rhombohedral GeSn9 (R3m), -1.5% (0001) biaxial strain; HISS; average DOS within approximately ±0.2 eV of the Fermi level 0.025 states/eV per atom; strain energy 5.513 meV/atom; average in-plane stress (tensile positive) -1.819 GPa
Mg2Sn2Se3Te (Cm), -3% biaxial strain in the (100) plane; LDA; mean atomic volume 24 Å3/atom
Sn2PbGeSe2Te2 (Pm); LDA (remark: doubtful); effective mass of electrons 0.25 mₑ
Cu2Ga2SeSTe2 (C2); MACE-MPA-0+D3(BJ) (machine-learned potential); minimum optical phonon frequency ω_min at the Γ point (imaginary modes negative) 56.17 cm⁻¹
tetragonal N2PbSi (I-42d); B3PW91; calculated direct gap Eg,dir 1.953 eV
tetragonal MgO2Zn (P-4m2), -1% strain applied along the [001] axis; BLYP; mean atomic volume 13 Å3/atom
Ga2TeSe (P-6m2), +2.4% uniaxial strain along [11-20]; DD-r2SCANH+SOC; calculated direct gap Eg,dir 0.909 eV [lab value: GaTe0.5Se0.5 (alloy, monoclinic, C2/m): band gap = 1.8 eV (nanostructure, photoluminescence)]
monoclinic Cd5S3SeTe2Zn (Cm), -3% (010) biaxial strain; PBEsol (remark: without LO-TO splitting); highest Γ-point phonon frequency 306 cm⁻¹
monoclinic FInMoO4 (C2/m); DD-r2SCANH; calculated direct gap Eg,dir 7.484 eV
HfSn2S3Se3 (P3m1); rVV10; C13 14.80 GPa; C33 35.98 GPa; C44 9.32 GPa; Hill-averaged Poisson ratio 0.261
monoclinic At5Cs2Li3 (C2/m); PET-MAD-S 1.6 (machine-learned potential) (remark: doubtful: it relaxed to a cell whose proportions differ from the given one's by over 8%); bulk modulus 9 GPa
monoclinic CaI4Sr (P2/m), -1% (100) biaxial strain; rVV10; calculated direct gap Eg,dir 3.265 eV
hexagonal AuC2Nb4S (P-6m2); HSE06 (remark: doubtful: it includes the strain energy of another functional's geometry); heat of formation -0.8 eV per atom
monoclinic Ag5AuZn4 (C2); optB88-vdW (remark: doubtful: it includes the strain energy of another functional's geometry); ΔE_mix vs. Immm Au3Zn2 and Immm Ag3Zn2 -8.883 meV/atom
monoclinic Cd2Mg2STe3 (Cm); PET-OMAD-S (machine-learned potential); isotropic shear modulus μ (Hill approximation) 13.15 GPa; Young's modulus (Voigt–Reuss–Hill average) 35.61 GPa; Hill-averaged Poisson ratio 0.354; polycrystalline longitudinal sound velocity 3.545 km s⁻¹; transverse wave speed cT in a polycrystalline solid 1.687 km s⁻¹; θD from the mean sound velocity 180.0 K
La2CaAl (P4mm); PBEsol; minimum optical phonon frequency ω_min at the Γ point (imaginary modes negative) 66.83 cm⁻¹
Al2CTe (I-42d); SCAN (remark: doubtful: it includes the strain energy of another functional's geometry); heat of formation -0.3 eV per atom
Sr2IrCd (Cm), +2.25% biaxial strain in the (001) plane; HSE06 (remark: without LO-TO splitting); highest Γ-point phonon frequency 153 cm⁻¹
rhombohedral Br6Ga2Pb (R3); PBEsol; effective mass of electrons 0.51 mₑ
orthorhombic AsGa2Sb (Pmn2_1); PET-MAD-S 1.6 (machine-learned potential); mean phonon thermal conductivity κph at a temperature of 300 K 21.51 W m⁻¹ K⁻¹; mean κ_lat of the monoisotopic crystal at T = 300 K 21.92 W m⁻¹ K⁻¹
K2LiIrH6 (P-3m1); HSE06; minimum optical phonon frequency ω_min at the Γ point (imaginary modes negative) 79.20 cm⁻¹
tetragonal B2NP (I-42d), -3.6% biaxial strain parallel to (001), zero out-of-plane strain; r2SCAN; calculated direct gap Eg,dir 3.010 eV
L12 Co3Ti, +1.5% (001) biaxial strain; SOGGA; minimum optical phonon frequency ω_min at the Γ point (imaginary modes negative) 186.8 cm⁻¹
triclinic In2S2Se2Zn (P1); PET-OMat-S+D3(BJ) (machine-learned potential); bulk modulus 37 GPa
SrPtO3 (Imma), +2% biaxial strain in the (100) plane; r2SCAN; minimum optical phonon frequency ω_min at the Γ point (imaginary modes negative) 103.7 cm⁻¹
trigonal MgO6TeZr (P312), +3% (11-20) biaxial strain; r2SCAN (remark: without LO-TO splitting); highest Γ-point phonon frequency 668 cm⁻¹
monoclinic Ba4ClF7 (Pm); PET-MAD-S 1.6 (machine-learned potential); heat of formation -4.0 eV per atom
ZnC4H4S4 (C2); PBEsol; mean atomic volume 16 Å3/atom
monoclinic Mg2MoO8Sc2W (C2/m), under 5 GPa; r2SCAN (remark: not the ground state); mean atomic volume 11 Å3/atom
tetragonal InO8P2Y (I-4m2); revM11; calculated Eg 11.3 eV
monoclinic Al2Cs2P2S (C2/m); LDA; mean atomic volume 26 Å3/atom
orthorhombic CoIn4IrSr2 (Amm2); PET-OMat-S (machine-learned potential) (remark: without LO-TO splitting); highest Γ-point phonon frequency 159 cm⁻¹